Computed values

[WC] B2 RuGa in Pm-3m: density of states within about 0.2 eV of the Fermi level = 0.894 states/eV per atom, mean Fermi velocity = 4.800 10⁵ m/s
[DFT-PBE] VNbCSi in R3m: density of states within about 0.2 eV of the Fermi level = 0.916 states/eV per atom, mean Fermi velocity = 3.437 10⁵ m/s
[DFT (LDA)] MoSi2-type Hf2Cu in I4/mmm: density of states within about 0.2 eV of the Fermi level = 0.494 states/eV per atom, mean Fermi velocity = 4.084 10⁵ m/s
[DFT-r2SCAN] L10 CoPt in P4/mmm, at 4.5 GPa: density of states within about 0.2 eV of the Fermi level = 0.729 states/eV per atom, mean Fermi velocity = 4.667 10⁵ m/s, spin polarisation near the Fermi level = -59.02 %, largest spin moment on one atom = 2.132 μB; vs observed: CoPt (P4/mmm): ordered moment 1.7 μB (for Co, on a powder)
[DFT-PBEsol] C2TaTi in R-3m, (0001) in-plane biaxial strain of +3%: density of states within about 0.2 eV of the Fermi level = 0.306 states/eV per atom, mean Fermi velocity = 6.354 10⁵ m/s, energy relative to the unstrained cell = 34.65 meV/atom, mean in-plane stress, positive in tension = 17.17 GPa
[DFT-r2SCAN] CN4Nb3V2 in Amm2, +4.5% (010) biaxial strain, out-of-plane dimension fixed: density of states within about 0.2 eV of the Fermi level = 0.430 states/eV per atom, energy relative to the unstrained cell = 91.85 meV/atom, mean in-plane stress, positive in tension = 29.58 GPa
[DFT (LDA)] Ni in Fm-3m: density of states within about 0.2 eV of the Fermi level = 1.787 states/eV per atom, mean Fermi velocity = 2.679 10⁵ m/s, spin polarisation near the Fermi level = -79.10 %, largest spin moment on one atom = 0.629 μB; vs observed: ordered moment 0.62 μB (for Ni, neutron scattering)
[DFT (LDA)] C3GePb4 in P3m1: density of states within about 0.2 eV of the Fermi level = 0.300 states/eV per atom
[DFT-PBEsol] Ge2Si4W3 in I4/mmm, (001) in-plane biaxial strain of +1.5%: density of states within about 0.2 eV of the Fermi level = 0.133 states/eV per atom, energy relative to the unstrained cell = 9.177 meV/atom, mean in-plane stress, positive in tension = 7.012 GPa
[LDA+SOC] Ge2Ni3Zn3 in Pmm2, sheared by +3.38% between the [001] and [010] axes: density of states within about 0.2 eV of the Fermi level = 0.369 states/eV per atom, energy relative to the unstrained cell = 2.253 meV/atom, shear stress = 1.749 GPa
[DFT-PBEsol] PdSi4TiZr2 in Pm, +2.4% (010) biaxial strain, out-of-plane dimension fixed: density of states within about 0.2 eV of the Fermi level = 0.616 states/eV per atom, energy relative to the unstrained cell = 14.13 meV/atom, mean in-plane stress, positive in tension = 5.692 GPa
[DFT (LDA)] IrSi2V in Pmc2_1 (remark: doubtful: the average over energy may be far from the value at the Fermi level itself, and can even change the other way): density of states within about 0.2 eV of the Fermi level = 0.500 states/eV per atom
[DFT-PBEsol] Cu5Zn in P-3m1, (11-20) in-plane biaxial strain of -1.2%: density of states within about 0.2 eV of the Fermi level = 0.294 states/eV per atom, energy relative to the unstrained cell = 2.562 meV/atom, mean in-plane stress, positive in tension = -2.738 GPa
[DFT-PBEsol] In in Im-3m: density of states within about 0.2 eV of the Fermi level = 0.472 states/eV per atom, elastic constant C11 = 42.11 GPa, elastic constant C12 = 44.89 GPa, elastic constant C44 = 10.53 GPa
[DFT-PBE] CrNW in P4/nmm: density of states within about 0.2 eV of the Fermi level = 0.523 states/eV per atom
[DFT-PBE] As4Sn3Zn3 in P-42m (remark: doubtful): density of states within about 0.2 eV of the Fermi level = 0.245 states/eV per atom
[DFT-PBE] Co2RuSi4Ti in R-3m, cell parameters taken from RuCo2NiSi4: density of states within about 0.2 eV of the Fermi level = 0.659 states/eV per atom
[DFT (LDA)] BaHfNiO4 in I4mm (remark: doubtful): density of states within about 0.2 eV of the Fermi level = 0.261 states/eV per atom
[r2SCAN+rVV10] S2Se2VW in P-6m2: density of states within about 0.2 eV of the Fermi level = 0.058 states/eV per atom, spin polarisation near the Fermi level = -42.06 %, largest spin moment on one atom = 1.050 μB
[DFT-r2SCAN] B2 CuZr, (001) in-plane biaxial strain of -1.5%: density of states within about 0.2 eV of the Fermi level = 1.365 states/eV per atom, mean Fermi velocity = 2.959 10⁵ m/s, mean in-plane stress, positive in tension = -0.835 GPa
[DFT (LDA)] PtSe4V in P2/m: density of states within about 0.2 eV of the Fermi level = 0.509 states/eV per atom, spin polarisation near the Fermi level = 64.63 %, largest spin moment on one atom = 1.184 μB
[DFT-r2SCAN] rock-salt NTi, ε_[110] = -0.5%, uniaxial: density of states within about 0.2 eV of the Fermi level = 0.412 states/eV per atom, mean Fermi velocity = 7.209 10⁵ m/s, energy relative to the unstrained cell = 0.376 meV/atom, uniaxial stress, positive in tension = -2.361 GPa
[WC] FeO6Sr2Te in Fm-3m (remark: doubtful): density of states within about 0.2 eV of the Fermi level = 0.206 states/eV per atom, spin polarisation near the Fermi level = -86.29 %
[rVV10] C3Si2Sn in P3m1: density of states within about 0.2 eV of the Fermi level = 0.154 states/eV per atom
[DFT (LDA)] TaWSe4 in P-6m2: density of states within about 0.2 eV of the Fermi level = 0.440 states/eV per atom
[PBEsol+SOC] NbTe2, sheet, under an in-plane biaxial strain of +2.4%: density of states within about 0.2 eV of the Fermi level = 1.018 states/eV per atom
[DFT-PBE] zinc-blende BiIn, (110) in-plane biaxial strain of -0.8% (remark: doubtful): density of states within about 0.2 eV of the Fermi level = 0.114 states/eV per atom
[optB88-vdW] NbO4Zr in P-4m2: density of states within about 0.2 eV of the Fermi level = 0.660 states/eV per atom
[DFT (LDA)] C3Ge2Si4Zr in R3m: density of states within about 0.2 eV of the Fermi level = 0.304 states/eV per atom
[DFT-PBE] BIn4Sb5 in Cm (remark: doubtful): density of states within about 0.2 eV of the Fermi level = 0.075 states/eV per atom
[DFT-PBE] Sr2ZrNbO6 in P4/mmm, at 16 GPa: density of states within about 0.2 eV of the Fermi level = 0.200 states/eV per atom
[r2SCAN+rVV10] S2V in P-3m1: density of states within about 0.2 eV of the Fermi level = 0.671 states/eV per atom, mean Fermi velocity = 3.451 10⁵ m/s